{"compound": "tin(IV) oxide", "space_group": "No. 122", "system": "v_Sn^0 defect, 24-atom cell, O-rich", "method": "PBE", "E_f [eV]": 6.50}
{"compound": "yttrium indate", "space_group": "No. 6", "method": "revTPSS", "remark": "doubtful: it includes the strain energy of another functional's geometry", "ΔEf [eV per atom]": -2.52}
{"compound": "lead disulfide", "space_group": "No. 140", "method": "PBEsol", "V/N [Å3/atom]": 22.9}
{"compound": "dilanthanum trisulfide (010) surface", "space_group": "No. 62", "system": "8.2 Å film", "method": "LDA", "surface energy σ [J/m2]": 1.06}
{"compound": "Sn3PbTe4", "space_group": "No. 221", "method": "SevenNet-l3i5 (machine-learned potential)", "Debye temperature from elastic constants [K]": 186.4}
{"compound": "Mg2ZnO3 (11-20) surface", "space_group": "No. 164", "system": "7.5 Å film", "method": "r2SCAN", "surface energy σ [J/m2]": 2.21}
{"compound": "ordered Zr0.5Ti0.5O2 (010) surface", "space_group": "No. 11", "system": "3.8 Å film", "method": "PBEsol", "mean NN distance [Å]": 1.858, "separation of the film's two opposite outermost atomic planes [Å]": 2.435, "shortest interatomic distance d_min [Å]": 1.801}
{"compound": "wurtzite cadmium monosulfide (11-20) surface", "system": "12.6 Å film", "method": "LDA", "EA [eV]": 4.38, "experiment": "CdS (P63mc): electron affinity = 4.5 eV (approximate value)"}
{"compound": "Pt2Ni5", "space_group": "No. 166", "method": "PET-OMat-S (machine-learned potential)", "GH [GPa]": 94.58, "E_VRH [GPa]": 247.3, "single-crystal elastic constant C11 [GPa]": 369.1, "single-crystal elastic constant C12 [GPa]": 161.0, "single-crystal elastic constant C13 [GPa]": 127.3, "single-crystal elastic constant C33 [GPa]": 360.6}
{"compound": "TiWAlSn3", "space_group": "No. 9", "method": "PET-OMAD-S (machine-learned potential)", "GH [GPa]": 48.46, "E_VRH [GPa]": 125.9, "ω_max(Γ) of the simulation cell [cm⁻¹]": 310.0, "Voigt-Reuss-Hill Poisson ratio ν_VRH": 0.299, "vL (polycrystal) [km s⁻¹]": 4.465, "isotropic aggregate VS [km s⁻¹]": 2.390}
{"compound": "K8Ag2Au2Bi3Sb", "space_group": "No. 8", "method": "PBE", "hole conductivity effective mass (directional harmonic mean) [m_0]": 1.175, "energy of mixing ΔE_mix (reference states: K4AgAuSb2 and K4AgAuBi2, both in space group C2/m) [meV atom⁻¹]": 0.641}
{"compound": "Si3C5", "system": "ultrathin sheet", "method": "PBEsol", "remark": "doubtful: the cell and its end members may not have kept one structure", "mixing enthalpy ΔH_mix referenced to the corresponding pure C and Si sheets [meV atom⁻¹]": 256.3}
{"compound": "platinum", "space_group": "No. 225", "system": "Cu_Pt defect, 1 in 27", "method": "r2SCAN", "DOS near EF (about ±0.4 eV) [states/eV per atom]": 1.353}
{"compound": "rock-salt ZrN", "space_group": "Fm-3m", "system": "(001) surface, 11.5 Å film", "method": "LDA", "remark": "doubtful: it includes the strain energy of another functional's geometry", "surface energy σ [J/m2]": 1.93}
{"compound": "Cs3Rb3Cl3IBr2 (010) surface", "space_group": "No. 35", "system": "8.7 Å film", "method": "PBE", "EA [eV]": 0.47}
{"compound": "h-TiAl2 (010) surface", "system": "18.2 Å film", "method": "PBE", "DOS near EF (about ±0.2 eV) [states/eV per atom]": 0.471}
{"compound": "3R-moly disulfide", "system": "ultrathin sheet, 1 layer", "method": "PBE+D3(BJ)", "hole conductivity effective mass (directional harmonic mean) [m_0]": 0.577}
{"compound": "ordered W0.5Mo0.5STe", "space_group": "No. 156", "system": "v_Mo^0 defect (next to 3 S and 3 Te), 36-atom cell", "method": "rev-vdW-DF2", "calculated HOMO-LUMO gap [eV]": 0.000}
{"compound": "zirconium(IV) carbide", "system": "slab model of the (001) surface, about 9 Å thick, with Hf for the outermost Zr", "method": "PBEsol", "electron work function [eV]": 4.16}
{"compound": "Ti3Mo3C2P4", "space_group": "No. 164", "system": "P_C^0 defect, 48-atom cell", "method": "r2SCAN", "mean radial displacement of the defect's first coordination shell (positive outward) [Å]": 0.140, "maximum host-atom displacement [Å]": 0.157}
{"compound": "Ru2Ni3Si10", "space_group": "No. 71", "method": "LDA", "calculated band gap [eV]": 0.00}
{"compound": "HfMoAs2", "space_group": "No. 44", "method": "PET-OMAD-S (machine-learned potential)", "remark": "without LO-TO splitting", "highest-frequency Γ mode without LO–TO splitting [cm⁻¹]": 270}
{"compound": "Sn4S7Se", "space_group": "Cm", "method": "HSE06@PBE", "calculated minimum direct band gap [eV]": 1.838}
{"compound": "AuGaTe2", "space_group": "No. 156", "system": "v_Te^0 defect (next to 1 Au and 3 Ga), 36-atom cell", "method": "PBE", "DOS near EF (about ±0.4 eV) [states/eV per atom]": 0.296}
{"compound": "ZrPtGe2 (100) surface", "space_group": "No. 31", "system": "8.2 Å film", "method": "PBEsol", "remark": "doubtful: it includes the strain energy of another functional's geometry", "surface energy σ [J/m2]": 1.40}
{"compound": "2H-WSSe", "system": "ultrathin sheet, 2 layers", "method": "HSE06", "calculated band gap [eV]": 1.57, "experiment": "WSSe (P3m1): optical gap = 1.84 eV (film, 1 layer, photoluminescence band centre)"}
{"compound": "RuNi2Si6", "space_group": "P-3m1", "method": "PET-OMat-S (machine-learned potential)", "bulk modulus B [GPa]": 152}
{"compound": "LaCu2Ge2", "space_group": "I4/mmm", "system": "(100) surface, 4.2 Å film", "method": "PBEsol", "surface energy σ [J/m2]": 1.41}
{"compound": "Pb3ZrTi2O9", "space_group": "No. 8", "system": "Cl_O defect (site 3 of 6), 1 in 18", "method": "LDA", "remark": "doubtful: the moment doesn't fit the electron count, so bands are partly filled on this k-mesh", "total spin magnetic moment of the cell [μB]": 0.596, "highest spin magnetic moment among all atomic sites [μB]": 0.189}
{"compound": "MgZn5O6", "space_group": "P3m1", "system": "neutral Cu interstitial, 36-atom cell", "method": "PBEsol", "maximum host-atom displacement [Å]": 1.030}
{"compound": "PtNi2", "system": "slab model of the (001) surface, about 12 Å thick ({110} on the underlying cubic axes)", "method": "LDA", "net magnetization [μB/atom]": 0.55}
{"compound": "alpha-stannous selenide", "space_group": "No. 62", "system": "ultrathin sheet, 3 layers", "method": "rev-vdW-DF2", "EA [eV]": 3.83, "experiment": "SnSe (orthorhombic (GeS-type, Pnma)): electron affinity = 4.03 eV ((100) face, photoemission plus optical absorption)"}